Simulation summary

[HSE] CdSbO2Cl (space group P2_1/m, no. 11): calculated smallest direct gap = 3.537 eV
[HISS] GaIn4PSb4 (space group Cm, no. 8): calculated smallest direct gap = 0.615 eV, hole mass (harmonic mean over directions) = 0.090 m_e
[sX-LDA] IrTaO4 (space group C2/m, no. 12), (100) facet, 11.9 Å thick: calculated smallest direct gap = 2.564 eV
[HISS] PbAgSeF (space group P4/nmm, no. 129): calculated smallest direct gap = 2.737 eV
[r²SCAN] low cristobalite (SiO2): calculated smallest direct gap = 6.335 eV [experiment: SiO2 (P42/mnm): optical gap 8.75 eV (single crystal, 290 K, optical absorption threshold)]
[HSE12s] In2B2PAs3 (space group Cm, no. 8), (010) facet, 7.5 Å thick: calculated smallest direct gap = 0.945 eV
[HISS] FeSeS (space group P2_1/c, no. 14): calculated smallest direct gap = 3.210 eV
[LDA] Mg3BN3 (space group P4/mmm, no. 123), (110) facet, 8.7 Å thick: calculated smallest direct gap = 0.958 eV
[mTASK] SnAlBaH, thin (11-20)-oriented layer, ~11 Å thick, indexed on the ordered crystal's axes, outermost H replaced by I: calculated smallest direct gap = 1.183 eV
[HSE06+D3] TiS3 (space group Cmcm), sheet, 1 layer: calculated smallest direct gap = 1.099 eV, hole mass (harmonic mean over directions) = 0.429 m_e [experiment: bulk TiS3 (P21/m): band gap 1.07 eV (optical absorption)]
[GW (G0W0@r2SCAN)] HgZrS2 (space group R-3m, no. 166), (11-20) facet, 7.2 Å thick: calculated smallest direct gap = 2.906 eV
[r2SCAN+D3(BJ)] ZrHfS2Se2 (space group Cm, no. 8): calculated smallest direct gap = 0.986 eV
[HSE] CsO3Br (space group R3m, no. 160), (11-20) facet, 9.7 Å thick: calculated smallest direct gap = 6.161 eV
[LDA] SnBaF6 (space group Fm-3m, no. 225), (001) facet, 9.1 Å thick: calculated smallest direct gap = 5.385 eV
[HSE] Al2Ga2NP3 (space group R3m, no. 160): calculated smallest direct gap = 0.737 eV
[rSCAN] Pb4GeTe5 (space group R-3m, no. 166): calculated smallest direct gap = 0.880 eV
[r2SCAN+SOC] AuAlS2 (space group C2/c), (001) surface, 8.8 Å film: calculated smallest direct gap = 2.202 eV
[HISS] SrRa2Po3 (space group P-3m1, no. 164), (10-10) facet, 4.4 Å thick: calculated smallest direct gap = 0.773 eV
[HSE] bowieite (Rh2S3), (010) facet, 11.9 Å thick: calculated smallest direct gap = 0.730 eV [experiment: bulk Rh2S3 (orthorhombic, Pbcn): band gap 0.8 eV (thermal gap)]
[N12-SX] HgCd2SeTe2 (space group Cm, no. 8): calculated smallest direct gap = 0.782 eV
[HSE12] AuLiH2 (space group R-3m, no. 166), (11-20) facet, 4.7 Å thick: calculated smallest direct gap = 3.151 eV
[HISS+SOC] Au2MgF8 (space group C2/m, no. 12): calculated smallest direct gap = 4.941 eV
[N12-SX] Hg2Cd3SeTe4 (space group R3m, no. 160), (11-20) facet, 6.8 Å thick: calculated smallest direct gap = 1.822 eV
[rMS-RPBEl] Zn3Mg2S5 (space group Imm2, no. 44), (100) facet, 7.7 Å thick: calculated smallest direct gap = 3.319 eV